Computed values

1. LaAgZnAs2 (P3m1): r2SCAN+rVV10 density 6.82 g/cm³, energy above competing phases 29 meV/atom, cohesive energy 3.85 eV/atom
2. Ge₅Te₆ (P-31c, #163): DFT-r2SCAN energy of formation -0.01 eV/atom
3. gamma-S₃O₉(121): r2SCAN+rVV10 surface energy 0.14 J/m2
4. Li₂Pt₃Ge (R-3m, #166): DFT-r2SCAN net moment 0.00 μB/atom
5. Ca₃Mn₂O₇ (Cmc2₁, #36): Meep, on r2SCAN+U with the gap of HSE06 wire-grid extinction ratio at 193 nm 31.9 dB, wire-grid transmittance at 193 nm 29 %
6. Y₂O₂Se (P-3m1, #164): r2SCAN with independent particles and HSE06's gap, at long wavelengths long-wave birefringence by independent particles 0.037, long-wave refractive index by independent particles 2.24
7. Sc2TiO5 (Cmc21), gap: HSE06, wavelength: 589, thickness: 500: r2SCAN with independent particles and HSE06's gap, at 589 nm refractive index at 589 nm, if that lies below the direct gap 2.06, birefringence at 589 nm, if that lies below the direct gap 0.044
8. Pd₅Te₂(100) (C2/c, #15): DFT-r2SCAN surface energy 0.36 J/m2
9. Rh₃Pb₂S₂ (C2/m, #12): r2SCAN+rVV10 density 9.57 g/cm³, energy above competing phases 43 meV/atom, cohesive energy 4.66 eV/atom, states at Fermi level 0.39 per eV per atom; vs experiment: Rh3Pb2S2 (rhodplumsite, R-3m): density = 9.74 g/cm³ (calculated from cell, X-ray)
10. Li2CdSnS4 (Pmn21): DFT-HSE06 theoretical band gap 3.09 eV; vs experiment: band gap = 3.26 eV (powder, diffuse reflectance)
11. MgSe₂O₅ (Pbcn, #60): DFT-r2SCAN net moment 0.00 μB/atom
12. LaCoSiN (P4/nmm): r2SCAN, for the best-conducting or the mean polarisation (remark: above a zero of ε1 at 1.08 eV that is too damped to count) energy of the lowest plasmon for the best-conducting or the mean polarisation 14.55 eV
13. Sc3As2Se (Immm): DFT-r2SCAN root-mean-square Fermi velocity 6.40 10⁵ m/s, plasma frequency along a 3.69 eV, plasma frequency along b 4.28 eV, plasma frequency along c 3.97 eV
14. ScZr₄N₄(101) (C2/m, #12): DFT-r2SCAN work function 2.93 eV
15. hawleyite (CdS), temperature: 300: r2SCAN+rVV10 lattice thermal conductivity along c at 300 K by the Boltzmann equation in r2SCAN 12.70 W/(m K); vs experiment: CdS (wurtzite, P63mc): thermal conductivity = 20 W/(m K) (along c)
16. CeRu₂Ge₂ (I4/mmm, #139): r2SCAN+rVV10 largest atomic moment 0.88 μB, magnetisation 0.12 T, size of the spin polarisation at Fermi level 32 %, lead of parallel spins over the best other order 13 meV per magnetic atom; vs experiment: ordered moment = 1.96 μB (for Ce), saturation moment per atom = 0.43 μB
17. SnGeO3 (R-3): derived from AMSET without the carriers' screening of phonons (r2SCAN's bands fitted to HSE06's, with spin-orbit coupling), and from the phonons' Boltzmann equation (r2SCAN+rVV10) peak figure of merit with electrons at 900 K for the lattice scaled from 300 K 0.1
18. Ca₃ZnTe₄ (P-43m, #215): DD-r2SCANH with spin-orbit coupling excess of the least direct gap over the band gap by DD-r2SCANH 0.00 eV
19. IrP₂ (P2₁/c, #14): r2SCAN+U+rVV10 density 9.27 g/cm³, energy above competing phases -144 meV/atom; vs experiment: density = 9.25 g/cm³ (arsenopyrite, 298 K)
20. Hf₂(CN₂)N₂ (P-3m1, #164): DFT-r2SCAN lattice thermal conductivity in its best direction at 300 K by the Boltzmann equation in r2SCAN 3.84 W/(m K), rise in the lattice thermal conductivity in r2SCAN at 300 K with one isotope of each element 0.23 %
21. Ba₂Ga₃Sn (P3m1, #156): DFT-r2SCAN net moment 0.00 μB/atom
22. Ag₂ZnSiTe₄ (I-42m, #121), temperature: 300, mass of: Ag, mass: 63.5: Boltzmann equation in r2SCAN+rVV10, with Ag's mass set to 63.5 mean lattice thermal conductivity at 300 K by the Boltzmann equation in r2SCAN, with one element's mass changed 1.41 W/(m K), lattice thermal conductivity in its best direction at 300 K by the Boltzmann equation in r2SCAN, with one element's mass changed 1.58 W/(m K), lattice thermal conductivity in its worst direction at 300 K by the Boltzmann equation in r2SCAN, with one element's mass changed 1.08 W/(m K), ratio of the best direction's lattice thermal conductivity to the worst's at 300 K by the Boltzmann equation in r2SCAN, with one element's mass changed 1.46, mean lattice thermal conductivity with one isotope of each element at 300 K by the Boltzmann equation in r2SCAN, with one element's mass changed 1.43 W/(m K), mean width of the phonons, as a share of their frequency, at 300 K by the Boltzmann equation in r2SCAN, with one element's mass changed 3.87 %
23. BaIn₂ (Imma, #74): DFT-PBEsol phonon-limited resistivity at 300 K along the best direction 24.80 μΩ cm, ratio of the highest to the lowest resistivity by direction 2.19, phonon-limited resistivity at 77 K by Ziman's formula 7.86 μΩ cm, rise of the phonon-limited resistivity with temperature at 300 K 0.343 % per K, Drude lifetime of the electrons at 300 K 21.8 fs, plasma energy in PBEsol 2.47 eV
24. SiSeS (P21/c), temperature: 300: Boltzmann equation in the hybrid HSE06+D3 mean lattice thermal conductivity at 300 K by the Boltzmann equation in HSE06 3.50 W/(m K), lattice thermal conductivity in its worst direction at 300 K by the Boltzmann equation in HSE06 1.03 W/(m K), ratio of the best direction's lattice thermal conductivity to the worst's at 300 K by the Boltzmann equation in HSE06 6.12, mean width of the phonons, as a share of their frequency, at 300 K by the Boltzmann equation in HSE06 0.92 %, share of the lattice thermal conductivity that is tunnelling between modes at 300 K by the Boltzmann equation in HSE06 2.03 %